- CrSb2S4Br (space group C2/m): r²SCAN+rVV10 largest atomic moment 2.77 μB, magnetisation 0.00 T, lead of parallel spins over the best other order -3 meV per magnetic atom
- NaMnSb (space group P4/nmm): DFT-r2SCAN largest atomic moment 4.30 μB, magnetisation 0.00 T, lead of parallel spins over the best other order -254.8 meV per magnetic atom [lab value: ordered moment 4.08 μB (PbFCl type, for Mn, extrapolated to 0 K)]
- FeRhIr4 (space group Cmmm): DFT-r2SCAN largest atomic moment 3.23 μB, magnetisation 0.00 T, size of the spin polarisation at Fermi level 0.0 %, lead of parallel spins over the best other order -77 meV per magnetic atom
- BiCoO3 (space group Cc): r²SCAN+U largest atomic moment 2.85 μB, magnetisation 0.00 T, lead of parallel spins over the best other order -87 meV per magnetic atom [lab value: BiCoO3 (tetragonal, P4mm): ordered moment 2.93 μB (for Co, 300 K)]
- LuCo2Be3 (space group P6/mmm): DFT-r2SCAN largest atomic moment 1.01 μB, magnetisation 0.00 T, size of the spin polarisation at Fermi level 0.0 %, lead of parallel spins over the best other order -16 meV per magnetic atom
- VMnOs2 (space group Fm-3m): DFT-r2SCAN largest atomic moment 3.41 μB, magnetisation 0.83 T, size of the spin polarisation at Fermi level 66 %, lead of parallel spins over the best other order 22 meV per magnetic atom
- Rh3Pt4Cu2 (space group C2/m): r²SCAN+rVV10 largest atomic moment 0.28 μB, magnetisation 0.09 T, size of the spin polarisation at Fermi level 4 %
- LiCoP (space group P4/nmm): DFT-PBE largest atomic moment 0.29 μB, magnetisation 0.09 T, size of the spin polarisation at Fermi level 49 %, lead of parallel spins over the best other order 2 meV per magnetic atom
- CrMoF6 (space group R-3): r²SCAN+U largest atomic moment 2.38 μB, magnetisation 0.00 T, lead of parallel spins over the best other order -8 meV per magnetic atom
- Zr5RuSn2 (space group I4/mcm): r²SCAN+rVV10 (remark: the magnetic order is undecided) largest atomic moment 0.10 μB, magnetisation 0.06 T, size of the spin polarisation at Fermi level 7 %, lead of parallel spins over the best other order 2 meV per magnetic atom
- YSc2I4Br2 (space group P-3m1): r²SCAN+rVV10 (remark: the magnetic order is undecided) largest atomic moment 0.30 μB, magnetisation 0.04 T, size of the spin polarisation at Fermi level 18 %, lead of parallel spins over the best other order 0.0 meV per magnetic atom
- V3Sn (space group Cmcm): DFT-r2SCAN largest atomic moment 1.34 μB, magnetisation 0.10 T, size of the spin polarisation at Fermi level 24 %, lead of parallel spins over the best other order -41 meV per magnetic atom
- cubic perovskite KNiF3: r²SCAN+U largest atomic moment 1.74 μB, magnetisation 0.00 T, lead of parallel spins over the best other order -72 meV per magnetic atom [lab value: ordered moment 2.2 μB (perovskite, for Ni)]
- CrFe2Pt (space group P4/mmm): DFT-r2SCAN largest atomic moment 3.21 μB, magnetisation 0.43 T, size of the spin polarisation at Fermi level 72 %, lead of parallel spins over the best other order -376 meV per magnetic atom
- LiCoF4 (space group Cmmm): r²SCAN+U largest atomic moment 3.10 μB, magnetisation 0.00 T, lead of parallel spins over the best other order -3 meV per magnetic atom [lab value: LiCoF4 (P21/c): ordered moment 3.62 μB (for Co, at 2 K, by neutron diffraction, on a powder)]
- LaZrOS2 (space group Pnma): r²SCAN+rVV10 (remark: the magnetic order is undecided) largest atomic moment 0.18 μB, magnetisation 0.08 T, size of the spin polarisation at Fermi level 10 %
- LaScSi (space group I4/mmm): DFT-r2SCAN largest atomic moment 0.25 μB, magnetisation 0.15 T, size of the spin polarisation at Fermi level 60 %
- orthorhombic CoTe2 (space group Pnnm): DFT-r2SCAN largest atomic moment 1.17 μB, magnetisation 0.17 T, size of the spin polarisation at Fermi level 100 %, lead of parallel spins over the best other order 86 meV per magnetic atom
- ZnFe7O8 (space group P-1): r²SCAN+U largest atomic moment 3.42 μB, magnetisation 0.29 T, lead of parallel spins over the best other order -19 meV per magnetic atom
- Na2FeInO4 (space group Pmm2): DFT-r2SCAN largest atomic moment 3.63 μB, magnetisation 0.00 T, lead of parallel spins over the best other order -173 meV per magnetic atom
- Mn5C2 (space group C2/c): DFT-r2SCAN largest atomic moment 3.01 μB, magnetisation 0.20 T, size of the spin polarisation at Fermi level 13 %, lead of parallel spins over the best other order -97 meV per magnetic atom
- Mn2In2O7 (space group Fd-3m): r²SCAN+U largest atomic moment 2.68 μB, magnetisation 0.61 T
- CaTi2S4 (space group P2/m): r²SCAN+rVV10 (remark: the magnetic order is undecided) largest atomic moment 0.67 μB, magnetisation 0.14 T, size of the spin polarisation at Fermi level 48 %, lead of parallel spins over the best other order 0.0 meV per magnetic atom
- Sr2TcRh4B4 (space group Fmmm): DFT-PBEsol (remark: the magnetic order is undecided) largest atomic moment 0.26 μB, magnetisation 0.00 T, size of the spin polarisation at Fermi level 0.0 %, lead of parallel spins over the best other order -3 meV per magnetic atom
- trigonal FeGa2S4: DFT-r2SCAN largest atomic moment 3.44 μB, magnetisation 0.00 T, lead of parallel spins over the best other order -9 meV per magnetic atom
- Zr2TiPt (space group P42/mmc): DFT-r2SCAN largest atomic moment 0.50 μB, magnetisation 0.00 T, size of the spin polarisation at Fermi level 0.0 %, lead of parallel spins over the best other order -4 meV per magnetic atom
- Ce2OsPt (space group Amm2): DFT-r2SCAN (remark: the magnetic order is undecided) largest atomic moment 0.51 μB, magnetisation 0.00 T, size of the spin polarisation at Fermi level 0.0 %, lead of parallel spins over the best other order -1 meV per magnetic atom
- LiMnBi (space group P4/nmm): r²SCAN+rVV10 largest atomic moment 4.12 μB, magnetisation 0.00 T, lead of parallel spins over the best other order -261 meV per magnetic atom
- Sn6Nb5Se16 (space group C2): r²SCAN+rVV10 largest atomic moment 0.52 μB, magnetisation 0.00 T, size of the spin polarisation at Fermi level 0.0 %, lead of parallel spins over the best other order -9 meV per magnetic atom
- Mg2Zr2Se3S2 (space group P-3m1): DFT-PBE largest atomic moment 0.16 μB, magnetisation 0.00 T, size of the spin polarisation at Fermi level 0.0 %, lead of parallel spins over the best other order -1 meV per magnetic atom
- CeIr2Al (space group R-3m): DFT-r2SCAN (remark: the magnetic order is undecided) largest atomic moment 0.90 μB, magnetisation 0.09 T, size of the spin polarisation at Fermi level 18 %, lead of parallel spins over the best other order 2.6 meV per magnetic atom
- BiMnMoTe4 (space group R3m): r²SCAN+rVV10 largest atomic moment 4.46 μB, magnetisation 0.00 T, lead of parallel spins over the best other order -1.4 meV per magnetic atom